Computed values

In7GaP2As6 [Pmm2], +2% biaxial strain in the (001) plane, other dimensions held; r2SCAN (remark: doubtful: the gap is so narrow that the bands may be crossed or inverted); computed band gap: 0.1 eV
CuAlSiTe4 [I-4], -2% biaxial strain in the (001) plane; M06-HF; computed band gap: 6.1 eV
In2Al3Ga3P6Sb2 [Cm]; vdW-DF-cx (remark: doubtful: the gap is so narrow that the bands may be crossed or inverted); computed band gap: 0.0 eV
Ca2TiSnPN3 [Pm]; HSE06; computed band gap: 0.9 eV
Cs2BaZn2Te4 [C2/m]; HSE06; computed band gap: 2.1 eV
BaSr2Sc2O6 [I4/mmm]; GW (G0W0 from r2SCAN); computed band gap: 3.3 eV
HfGaS2 [R-3m]; HSE06; computed band gap: 0.0 eV
Ba3Mg4Zn2Sb6 [P31m], -1.6% uniaxial strain along [11-20]; M06-SX; computed band gap: 1.0 eV
Sr2NbO4 [I4/mmm]; HSE06; computed band gap: 0.0 eV
Hg3Zn3Se4Te2 [P3m1], -4.5% uniaxial strain along [0001], other dimensions held; PBEsol; computed band gap: 0.0 eV
UFeS3 [Cmcm]; BEEF-vdW; computed band gap: 0.0 eV
Zr6PtSn [Pm-3]; HSE06; computed band gap: 0.0 eV
Li9BiSb2 [Immm], +1.5% biaxial strain in the (001) plane; evGW@r2SCAN (remark: doubtful: the k-mesh, or the interpolation on it, may be too coarse); computed band gap: 1.1 eV
RbCaRhF6 [F-43m]; MS2; computed band gap: 3.1 eV
IrCo6Ni5 [Cmmm], +4.5% uniaxial strain along [001]; PBEsol (remark: doubtful: it relaxed to a cell whose proportions differ from the given one's by over 8%); computed band gap: 0.0 eV
α-bismuth(III) oxide, -1% uniaxial strain along [100]; GW (G0W0 from HSE06); computed band gap: 3.5 eV [experiment: unstrained Bi2O3 (α, monoclinic, P21/c): band gap 2.85 eV]
KIF6 (potassium hexafluoroiodate) [R-3m]; HSEsol; computed band gap: 5.0 eV
Cs2UO2Cl4 (dicesium uranyl tetrachloride) [C2/m]; LDA+U; computed band gap: 3.1 eV
MgTiIrAl [F-43m]; B1WC; computed band gap: 1.8 eV
C10H8 (naphthalene) [P21/c]; HSE06+D3; computed band gap: 4.0 eV [experiment: band gap 5.5 eV (upper end of the quoted range of measured gaps)]
V2MoSe6 [P-6m2], +2% uniaxial strain along [11-20]; HSE06; computed band gap: 0.2 eV
K3NiO2 [P42/mnm]; HSE06; computed band gap: 2.7 eV
Ag3InSnBi [R3]; HSE06; computed band gap: 0.0 eV
InAlS3 [P63/mmc], -1% biaxial strain in the (10-10) plane; HSE06@PBE; computed band gap: 2.2 eV
Mg3HgTeSe3 [Imm2]; PBEsol+D3(BJ); computed band gap: 0.8 eV
YSc2InN4 [Cm]; HSE06; computed band gap: 2.0 eV
Ta4SnC2As [P-6m2], +2.4% biaxial strain in the (0001) plane; HSE12s; computed band gap: 0.0 eV
CuAg2Sn4 [C2/m]; optPBE-vdW; computed band gap: 0.0 eV
PdAgZnAl [F-43m]; PBEsol; computed band gap: 0.0 eV
AlInCr2O8 [P-3m1], on the lattice of ScInCr2O8; PBEsol; computed band gap: 2.1 eV
YB6 (yttrium hexaboride) [Pm-3m], +2% biaxial strain in the (110) plane, other dimensions held; HSE06; computed band gap: 0.0 eV
Pt5SSe4Te5 [P3m1], -0.5% biaxial strain in the (0001) plane; HSE06+D3(BJ); computed band gap: 0.0 eV